First-principles data

compound & space group & system & functional & remark & result & lab value \\
\hline
BaCu$_{2}$P$_{2}$ (barium copper phosphide) & I4/mmm, #139 & (100) biaxial strain, ε = +2.4% & r²SCAN & - & lattice constant c 12.31 angstrom; ρ$_{calc}$ 5.438 g/cc; avg. NN distance r$_{NN}$ 2.548 angstrom; shortest bond length from Ba to its first coordination sphere 3.396 angstrom; longest Ba bond length in the first coordination shell 3.713 angstrom; ε$_{⊥}$ (normal to the (100) plane) -1.180 % & - \\
Tl2NbO3F & I4mm & -1.5% uniaxial strain along [100] & r²SCAN & - & lattice constant c 15.32 angstrom; ρ$_{calc}$ 8.004 g/cc; avg. NN distance r$_{NN}$ 2.212 angstrom; longest Nb bond length in the first coordination shell 2.241 angstrom; avg. transverse strain ε$_{T}$ 0.536 % & - \\
Mn-Pd compound MnPd & P4/mmm, #123 & (001) biaxial strain, ε = +2% & GGA-PBEsol & not the ground state; doubtful & lattice constant c 3.282 angstrom & unstrained MnPd (P4/mmm): a = 2.877, c = 3.585 Å (diffraction) \\
Ba2LaRuO6 (barium lanthanum ruthenium oxide) & R-3 & uniaxial [1-100] strain of +1.6% & HSE & - & lattice constant c 14.63 angstrom; ρ$_{calc}$ 6.514 g/cc; avg. NN distance r$_{NN}$ 2.159 angstrom; shortest bond length from O to its first coordination sphere 1.950 angstrom; longest O bond length in the first coordination shell 1.956 angstrom; avg. transverse strain ε$_{T}$ -0.614 % & - \\
CdZnSeTe & R3m, #160 & - & GGA-PBEsol & doubtful & lattice constant c 21.32 angstrom & - \\
Pd2CuSn4 & R-3m & +1% biaxial strain in the (11-20) plane & r²SCAN & - & lattice constant c 27.49 angstrom; ρ$_{calc}$ 8.507 g/cc; avg. NN distance r$_{NN}$ 2.684 angstrom; shortest bond length from Cu to its first coordination sphere 2.616 angstrom; longest Cu bond length in the first coordination shell 2.784 angstrom; ε$_{⊥}$ (normal to the (11$\bar{2}$0) plane) -1.218 % & - \\
UCaO$_{4}$ (uranium calcium oxide) & R$\bar{3}$m, #166 & - & r²SCAN & doubtful: two programs disagree under PBEsol & lattice constant c 17.62 angstrom & a = 3.88, c = 17.5 Å \\
β-MoGe2 & I4/mmm & -2.4% biaxial strain in the (100) plane & r²SCAN & - & lattice constant c 7.995 angstrom; ρ$_{calc}$ 9.185 g/cc; avg. NN distance r$_{NN}$ 2.626 angstrom; shortest bond length from Mo to its first coordination sphere 2.674 angstrom; longest Mo bond length in the first coordination shell 2.697 angstrom; ε$_{⊥}$ (normal to the (100) plane) 1.395 % & unstrained MoGe2 (β, I4/mmm): a = 3.313, c = 8.195 Å (X-ray diffraction); unstrained MoGe2 (β, MoSi2 type, I4/mmm): density = 8.91 g/cm³ (X-ray) \\
Ba$_{2}$IrCuO$_{6}$ (barium iridium copper oxide) & I4/m, #87 & (100) biaxial strain, ε = +2% & GGA-PBEsol & - & lattice constant c 8.854 angstrom; ρ$_{calc}$ 7.758 g/cc; avg. NN distance r$_{NN}$ 2.105 angstrom; shortest bond length from Ba to its first coordination sphere 2.719 angstrom; longest Ba bond length in the first coordination shell 3.140 angstrom; ε$_{⊥}$ (normal to the (100) plane) -1.500 % & - \\
CsBrF$_{6}$ & R$\bar{3}$m, #166 & - & GGA-PBEsol & doubtful & lattice constant c 15.71 angstrom & - \\
C14 Laves phase TaCo$_{2}$ & - & +3% uniaxial deformation along [11$\bar{2}$0] & r²SCAN & - & lattice constant c 7.651 angstrom; ρ$_{calc}$ 13.22 g/cc; avg. NN distance r$_{NN}$ 2.476 angstrom; shortest bond length from Co to its first coordination sphere 2.345 angstrom; longest Co bond length in the first coordination shell 2.432 angstrom; avg. transverse strain ε$_{T}$ -0.796 % & unstrained TaCo2 (α, MgZn2 type, P63/mmc): a = 4.797, c = 7.827 Å (X-ray diffraction), density = 12.73 g/cm³ (X-ray density, X-ray diffraction) \\
V3Mn4Si & R-3m & -1% uniaxial strain along [1-100] & GGA-PBEsol & - & lattice constant c 19.68 angstrom; ρ$_{calc}$ 7.441 g/cc; avg. NN distance r$_{NN}$ 2.401 angstrom; shortest bond length from V to its first coordination sphere 2.386 angstrom; longest V bond length in the first coordination shell 2.861 angstrom; avg. transverse strain ε$_{T}$ 0.297 % & - \\
FeTlO3 & R-3, No. 148 & - & r²SCAN & doubtful: two programs disagree under PBEsol & lattice constant c 21.20 angstrom & - \\
Ti-Pd compound TiPd$_{2}$ & I4/mmm, #139 & +3% uniaxial deformation along [100] & r²SCAN & - & lattice constant c 8.713 angstrom; ρ$_{calc}$ 9.477 g/cc; avg. NN distance r$_{NN}$ 2.670 angstrom; shortest bond length from Pd to its first coordination sphere 2.670 angstrom; longest Pd bond length in the first coordination shell 3.346 angstrom; avg. transverse strain ε$_{T}$ -1.633 % & unstrained TiPd2 (MoSi2 type, I4/mmm): a = 3.24, c = 8.48 Å \\
Co$_{2}$TaSi$_{2}$ (cobalt tantalum silicide) & I4/mmm, #139 & (100) biaxial strain, ε = +2.4% & r²SCAN & - & lattice constant c 9.897 angstrom; ρ$_{calc}$ 9.213 g/cc; avg. NN distance r$_{NN}$ 2.329 angstrom; shortest bond length from Ta to its first coordination sphere 2.800 angstrom; longest Ta bond length in the first coordination shell 3.112 angstrom; ε$_{⊥}$ (normal to the (100) plane) -2.067 % & - \\
Sc-Co-Ga compound Sc$_{5}$Co$_{4}$Ga & P4/mmm, #123 & +0.8% uniaxial deformation along [100] & GGA-PBEsol & - & lattice constant c 15.77 angstrom; ρ$_{calc}$ 5.747 g/cc; avg. NN distance r$_{NN}$ 2.682 angstrom; shortest bond length from Sc to its first coordination sphere 2.644 angstrom; longest Sc bond length in the first coordination shell 3.133 angstrom; avg. transverse strain ε$_{T}$ -0.261 % & - \\